{"formula": "Sc4Hf3O12 (scandium hafnium oxide)", "sg": "P-1, #2", "xc": "r2SCAN", "volume [Å³/atom]": 12}
{"formula": "KLaTc2O6 (potassium lanthanum technetium oxide)", "sg": "Cmcm, #63", "xc": "r2SCAN", "volume [Å³/atom]": 12}
{"formula": "SrNi4P2 (strontium nickel phosphide)", "sg": "P42/mnm, #136", "xc": "r2SCAN", "volume [Å³/atom]": 14}
{"formula": "TiMnP (titanium manganese phosphide)", "sg": "P-62m, #189", "case": "nonmagnetic calculation", "xc": "r2SCAN", "volume [Å³/atom]": 12}
{"formula": "TiTaCN", "sg": "R-3m, #166", "xc": "r2SCAN", "volume [Å³/atom]": 10}
{"formula": "Cs3Co2O5 (cesium cobalt oxide)", "sg": "Cm, #8", "xc": "r²SCAN+U", "volume [Å³/atom]": 24}
{"formula": "CsSn2Cl5 (cesium tin chloride)", "sg": "I4/mcm, #140", "xc": "PBEsol", "volume [Å³/atom]": 30, "measured": "volume 30.91 Å³/atom (diffraction)"}
{"formula": "elpasolite Cs2NaLaCl6", "sg": "Fm-3m", "xc": "r²SCAN0", "volume [Å³/atom]": 33}
{"formula": "Ca2MnO3", "sg": "P-3m1", "xc": "r²SCAN+U", "volume [Å³/atom]": 13}
{"formula": "Cu2Mn3F10 (copper manganese fluoride)", "sg": "P-1, #2", "xc": "r²SCAN+U", "volume [Å³/atom]": 12}
{"formula": "NaTiH5", "sg": "P4/n", "xc": "PBE", "volume [Å³/atom]": 8}
{"formula": "K2AgCuO4 (potassium silver copper oxide)", "sg": "Amm2, #38", "xc": "r²SCAN+rVV10", "volume [Å³/atom]": 17}